Crystal & Space group & Case & Theory & Remark & Result & experiment \\
\hline
potassium tin selenide K2Sn2Se3 & Pmmn & - & HSE06 & - & calculated smallest direct band-gap energy Eg,dir 1.97 eV; calculated E_gap with SO coupling 1.80 eV & - \\
RhSiSb & C2/m & - & r2SCAN+rVV10 & - & ΔEf -0.5 eV per atom & - \\
iron molybdenum sulfide FeMo3S8 & Pm & - & r2SCAN & the magnetic order is undecided & total magnetic moment per atom 0.0 Bohr magnetons per atom & - \\
barium bismuth iron oxide Ba4BiFe5O13 & P6_3mc & (11-20)-oriented surface & r2SCAN & - & ionisation energy 4.6 eV & - \\
copper cobalt gold selenide CuCoAuSe3 & P2_1/m & - & r2SCAN+rVV10 & - & ΔEf -0.2 eV per atom & - \\
zinc oxide ZnO & P6_222 & - & r2SCAN & - & total magnetic moment per atom 0.0 Bohr magnetons per atom & ZnO (P63mc): saturation moment per atom 0.0045 μB (298 K, defect-induced magnetism, 480 nm thick film, maximum versus thickness; bulk is diamagnetic, SQUID magnetometry) \\
FeZrO4 & P1 & - & r2SCAN+U & - & max. atomic moment 3.87 μB; μ_0M_s 0.03 T; FM stabilisation energy against the most favourable competing order -196 meV per magnetic atom & - \\
calcium bismuth chloride Ca2BiCl & P6_3/mmc & - & r2SCAN & - & total magnetic moment per atom 0.0 Bohr magnetons per atom & - \\
manganese rhodium sulfide Mn2Rh2S5 & Pca2_1 & - & r2SCAN+U & - & V/N 18 Å³ per atom & - \\
VMn4B3 & I4/mcm & (001) surface & r2SCAN & - & specific surface energy 2.3 J/m2 & - \\
SiO & Pmna & - & HSE06 & - & calculated smallest direct band-gap energy Eg,dir 2.61 eV & - \\
hafnium titanium oxide HfTiO4 & P2_1/c & no spin & r2SCAN & - & ΔEf -3.5 eV per atom & HfTiO4 (orthorhombic alpha-PbO2 type, disordered, Pbcn): formation enthalpy -2034 kJ/mol (powder, 298 K, oxide-melt solution calorimetry with tabulated oxide enthalpies) \\
W-Ga compound WGa9 & Pbam & - & r2SCAN & - & V/N 18 Å³ per atom & - \\
lutetium copper oxide LuCuO3 & Pnma & - & r2SCAN+U & - & FM stabilisation energy against the most favourable competing order -262 meV per magnetic atom & - \\
scandium ruthenium molybdenum oxide ScRuMoO6 & P-42_1m & - & r2SCAN & - & mass density 5.56 g/cm³; E_compound − E_competing phases 66 meV per atom; cohesion energy 5.94 eV per atom; density of states at the Fermi energy 0.16 per eV per atom & - \\
potassium thallium mercury telluride KTlHg2Te4 & I-42m & - & r2SCAN+rVV10 & - & V/N 35 Å³ per atom & - \\